Simulation summary

GaIO₆Pb (P312, #149), (0001) in-plane biaxial strain of -0.5% / r2SCAN / cell volume per atom: 13.8 Å³/atom
ordered In₀.₂₅Ga₀.₇₅P₀.₅Sb₀.₅ (P4̄m2, #115), (001) in-plane biaxial strain of -2% / HSE06 / cell volume per atom: 25.2 Å³/atom
cubic trilithium antimonide / PBEsol / cell volume per atom: 17.1 Å³/atom [experiment: volume = 17.75 Å³/atom (diffraction)]
wurtzite-stannite Ag₂S₄SiZn, (001) in-plane biaxial strain of -2% / PBEsol / cell volume per atom: 19.7 Å³/atom
Co₂LaLuSi₂ (Imma, #74) / PBEsol / cell volume per atom: 17.7 Å³/atom
O₆PbSc₂Ti (R3, #146), (0001) in-plane biaxial strain of +1.2% / r2SCAN / cell volume per atom: 12.6 Å³/atom
cubic TiS2 (Fd-3m) / LDA / cell volume per atom: 17.9 Å³/atom [experiment: TiS2 (C2/m): volume = 39.12 Å³/atom (diffraction)]
CaMgS₂ (P4/mmm, #123) / r2SCAN / cell volume per atom: 20.6 Å³/atom
ordered Hf₀.₅Zr₀.₅RuAs (P4̄m2, #115) / HSE06 / cell volume per atom: 18.4 Å³/atom
GePtZr (F4̄3m, #216), 3 GPa / LDA / cell volume per atom: 18.6 Å³/atom [experiment: GePtZr (Pnma) at ambient pressure: volume = 16.91 Å³/atom (295 K, diffraction)]
chalcopyrite silver aluminium diselenide / r2SCAN / cell volume per atom: 24.6 Å³/atom [experiment: volume = 23.83 Å³/atom (diffraction)]
ordered In₀.₈Ga₀.₂N (I4̄, #82) / PET-OMat-S (machine-learned potential) / cell volume per atom: 15.1 Å³/atom
BIn₄P₂Sb₃ (R3m, #160) / LDA / cell volume per atom: 26.8 Å³/atom
cadmium hexafluorozirconate (Fm3̄m, #225) / vdW-DF3-opt1 / cell volume per atom: 18.9 Å³/atom
MgCd4Se4S (P1) / PBEsol / cell volume per atom: 27.0 Å³/atom
BaSrYAsO6 (F-43m) / MACE-MPA-0 (machine-learned potential) / cell volume per atom: 13.9 Å³/atom
strontium gallate (C2, #5) / r2SCAN / cell volume per atom: 14.5 Å³/atom [experiment: SrGa2O4 (P21/c): volume = 14.42 Å³/atom (diffraction)]
hafnon (hafnium(IV) silicate), (110) in-plane biaxial strain of -2% / PBEsol / cell volume per atom: 10.6 Å³/atom [experiment: unstrained HfSiO4 (I41/amd): volume = 10.73 Å³/atom (diffraction)]
GeSiSn (C2/m, #12), (100) in-plane biaxial strain of -2.4% / BEEF-vdW / cell volume per atom: 25.7 Å³/atom
GaSiTi (Cmcm, #63), 3 GPa / r2SCAN / cell volume per atom: 14.6 Å³/atom
TaW3 (Cmcm) / EAM (force field) / cell volume per atom: 16.3 Å³/atom
Co₄Cr₃Zn (R3̄m, #166) / r²SCAN+rVV10 / cell volume per atom: 11.2 Å³/atom
InAl2NAs2 (P3m1) / PBEsol / cell volume per atom: 19.8 Å³/atom
calcium metaniobate (C2/m, #12) / PBEsol / cell volume per atom: 13.6 Å³/atom [experiment: CaNb2O6 (Pbcn): volume = 12.41 Å³/atom (diffraction)]
In₂Mg₂O₅ (R3m, #160), uniaxial strain ε = +1.5% along [0001] / PBEsol / cell volume per atom: 13.1 Å³/atom
BPt₂ (Pnnm, #58) / SG4 / cell volume per atom: 12.8 Å³/atom
BIn₃P₄ (P4̄m2, #115) / PBEsol / cell volume per atom: 21.4 Å³/atom
monoclinic lutetium oxide fluoride / SevenNet-0 (machine-learned potential) / cell volume per atom: 13.4 Å³/atom
Sn4S3Se (C2/m) / r2SCAN / cell volume per atom: 25.1 Å³/atom
ordered Ga₁.₅Al₀.₅NP (Cm, #8), uniaxial strain ε = +1.5% along [010] / PBEsol / cell volume per atom: 15.3 Å³/atom
KRbCl2F2 (Cmcm) / HSE03 / cell volume per atom: 24.4 Å³/atom
Ge5Si (I-4m2) / PBEsol / cell volume per atom: 22.3 Å³/atom